DFT results

1. beta-quartz O2Si, -1.5% biaxial strain parallel to (10-10): DFT-PBEsol lowest optical phonon at the zone centre (negative if imaginary) -91.39 cm⁻¹
2. VPtS2Se2 [C2/m]: optB88-vdW density of states within about 0.2 eV of the Fermi level 0.391 states/eV per atom, spin polarisation near the Fermi level 66.07 %, largest spin moment on one atom 1.238 μB
3. B2 CoGa [Pm-3m, no. 221]: RPBE volume 12.3 Å³/atom; vs observed: volume 11.98 Å³/atom (diffraction)
4. intermetallic CaTaFe4 [F-43m, no. 216], +2% biaxial strain parallel to (001): MACE-MPA-0 (machine-learned potential) volume 14.8 Å³/atom
5. Ge2HfN8Si3 [C2, no. 5], -3% biaxial strain parallel to (001): DFT-PBEsol volume 10.4 Å³/atom
6. lithium calcium gallium phosphide (LiCaGaP2) [I-4m2, no. 119]: PET-OMat-S (machine-learned potential) (remark: without LO-TO splitting) top optical phonon 445 cm-1
7. cadmium hafnium tin oxide (Cd4HfSnO8) [P2/m, no. 10], under 7.5 GPa pressure: SevenNet-l3i5 (machine-learned potential) volume 12.7 Å³/atom
8. zirconium titanium sulfide (ZrTi3S8) [C222, no. 21], -1% biaxial strain parallel to (001): DFT-PBE volume 21.0 Å³/atom
9. O4SiSn [Cmmm, no. 65], -1% [001] uniaxial strain: DFT-r2SCAN calculated band gap 2.63 eV
10. rubidium potassium tin oxide (RbKSn2O3) [R-3m, no. 166], +1% biaxial strain parallel to (0001): DFT-PBE lowest optical phonon at the zone centre (negative if imaginary) -45.47 cm⁻¹
11. intermetallic Hf4Nb [P-3m1, no. 164], under 1.5 GPa pressure: DFT (LDA) volume 20.1 Å³/atom
12. Mo2S3Se [R3m], -1% biaxial strain in the (0001) plane: PBE+D3(BJ) volume 17.5 Å³/atom
13. AsCoPdSb [Pmm2, no. 25]: DFT-PBEsol volume 16.7 Å³/atom
14. Mn3CuF8 [P2/m]: AM05 volume 12.2 Å³/atom
15. GeMnO3 [R3c, no. 161], under 5 GPa pressure: DFT-r2SCAN (remark: not the ground state) change in volume -2.290 %
16. scandium indium yttrium nitride (Sc4In3YN8) [Pm, no. 6]: PBE0 calculated smallest direct gap 2.811 eV
17. indium gallium nitride (InGaN2) [P3m1, no. 156]: DFT-PBE volume 13.9 Å³/atom
18. indium gallium aluminum nitride (In2GaAlN4) [P3m1, no. 156], 40% unlike-species pairs, P3m1 ordering: GFN1-xTB (tight binding) volume 14.9 Å³/atom
19. iridium gold aluminum boride (Ir3AuAlB7) [Pm, no. 6]: DFT-PBE calculated band gap 0.00 eV
20. intermetallic Fe3Co5 [Pmm2, no. 25]: DFT-PBEsol (remark: doubtful) longest distance from Co to its first shell of neighbours 2.453 Å
21. BaSn [Cmcm]: DFT-PBE density of states within about 0.2 eV of the Fermi level 0.390 states/eV per atom
22. Ruddlesden-Popper F7K3Ni2: PBE+U largest spin moment on one atom 1.820 μB
23. sodium manganese titanium oxide (NaMnTi3O8) [Cm, no. 8]: PBE+U largest spin moment on one atom 3.840 μB
24. orthorhombic SbZn, +2% [100] uniaxial strain: DFT (LDA) (remark: doubtful: the gap is so narrow that the bands may be crossed or inverted) calculated smallest direct gap 0.362 eV